First-principles data

Ni5GeAs (space group P4/mmm), Vac_{Ge}× defect, 28-atom supercell, elemental reference states by MACE-MPA-0 (machine-learned potential) → formation energy 3.12 eV
Hf2S (space group P6_3/mmc), Mo_{Hf} defect, site fraction 1/16 by WC → average DOS within approximately ±0.4 eV of the Fermi level 0.574 states/eV per atom
4H-Ag (space group P63/mmc) by DFT-r2SCAN → average DOS within approximately ±0.4 eV of the Fermi level 0.264 states/eV per atom
MgPt2Zn2Ga2 (space group R-3m), neutral H interstitial, 28-atom cell by DFT-PBEsol → average DOS within approximately ±0.4 eV of the Fermi level 0.269 states/eV per atom
BaSeS (space group Cmcm), Vac_{Se}× defect, 30-atom supercell by HSE06+D3(BJ) → calculated largest spacing between adjacent energy levels near the Fermi level 2.122 eV, calculated energy gap between occupied and unoccupied states 2.122 eV
Nb6C5N (space group P-31m) by DFT (LDA) → average DOS within approximately ±0.4 eV of the Fermi level 0.443 states/eV per atom
LiSc2NbO6 (space group R3), Co_{Li} defect, site fraction 1/4 by DFT-HSE06 → calculated largest spacing between adjacent energy levels near the Fermi level 1.983 eV, calculated energy gap between occupied and unoccupied states 1.716 eV, net μ_spin per cell 2 Bohr magnetons, highest spin magnetic moment among all atomic sites 1.977 Bohr magnetons
layered hexagonal MgMoN2 by DFT-HSE06 → calculated minimum direct band gap 2.384 eV
Ta2AuAl (space group I4/mmm), (100) surface, 5.8 Å film by DFT-HSE06 → calculated band-gap energy 0.00 eV
CsAcSSe (11-20) surface (space group R3m), 6.7 Å thick film by DFT-r2SCAN → ionisation energy 3.98 eV
TiTeSe4O12 (space group P-1) by DFT-HSE06 → 50th-percentile optical transition energy 7.529 eV
double perovskite Pb2CoTeO6 (space group C2/m) by DFT-HSE06 → calculated largest spacing between adjacent energy levels near the Fermi level 3.080 eV, calculated energy gap between occupied and unoccupied states 3.080 eV, highest spin magnetic moment among all atomic sites 2.699 Bohr magnetons [measured: Pb2CoTeO6 (monoclinic ordered double perovskite, P21/c): ordered moment 2.43 μB (for Co, 5 K, neutron powder diffraction)]
Ca5Bi3O12 (space group P-62m), neutral O vacancy (5-fold site), 40-atom cell by DFT-PBEsol → average DOS within approximately ±0.4 eV of the Fermi level 0.098 states/eV per atom
MgZnSe2 (space group Pmc21) by PBEsol+D3 → hole effective mass (harmonic mean over directions) 0.376 mₑ
HfZr2TiO8 (space group P-42m), Zr_{i}× defect, 24-atom supercell by sX-LDA → calculated largest spacing between adjacent energy levels near the Fermi level 3.221 eV, calculated energy gap between occupied and unoccupied states 0.855 eV
CuGeAsS (space group R3m), P_{As} defect, 6.25% P substitution by DFT-r2SCAN → average DOS within approximately ±0.4 eV of the Fermi level 0.089 states/eV per atom